Computed values

formula & space group & case & method & volume [Å³ per atom] & measured \\
\hline
YHfPt2 & P4/mmm & - & DFT-LDA & 18.8 & - \\
orthorhombic Zr$_{4}$N$_{3}$ & Cmmm, orthorhombic & +2.4% biaxial strain parallel to (001) & DFT (PBEsol) & 13.9 & - \\
IF5 & Cmc21 & at 2 GPa & rev-vdW-DF2 & 14.5 & IF5 (C2/c) at ambient pressure: volume = 15.91 Å³/atom (diffraction) \\
Ni5Al4Ge & P4/mmm & - & DFT-LDA & 11.6 & - \\
trigonal GeSi$_{5}$ & P-3m1, trigonal & - & DFT (PBEsol) & 20.6 & - \\
W5Al2C3 & R-3m & - & SevenNet-l3i5 (machine-learned potential) & 12.8 & - \\
tetragonal CsTl$_{2}$TaSe$_{4}$ & I-42m, tetragonal & - & GAM & 38.5 & - \\
tetragonal LiCa$_{2}$RuO$_{6}$ & I4/m, tetragonal & - & WC & 10.9 & - \\
GaSF & P3m1 & at 0.5 GPa & HSE06+D3 & 19.2 & - \\
monoclinic WReS$_{2}$Te$_{2}$ & Cm, monoclinic & at a pressure of 6 GPa & rVV10 & 20.4 & - \\
rhombohedral Sb$_{2}$Te$_{3}$ & R-3m, rhombohedral & - & r2SCAN+D3(BJ) & 31.5 & - \\
Si-II & - & - & HSE06 hybrid DFT & 15.0 & Si (Fd-3m): volume = 20.02 Å³/atom (diffraction) \\
monoclinic HfV$_{2}$SnS$_{8}$ & P2/m, monoclinic & AFM, alternating (001) planes & HSE06+D3(BJ) & 19.2 & - \\
rhombohedral P & R-3m, rhombohedral & at a pressure of 4 GPa & r2SCAN+D3(BJ) & 20.3 & P (Cmce) at ambient pressure: volume = 19.03 Å³/atom (293 K, diffraction) \\
trigonal Ti$_{2}$RhCu$_{3}$Al$_{2}$ & P3m1, trigonal & - & DFT (PBEsol) & 14.1 & - \\
monoclinic CsHS & P2$_{1}$/m, monoclinic & - & DFT (PBEsol) & 29.5 & - \\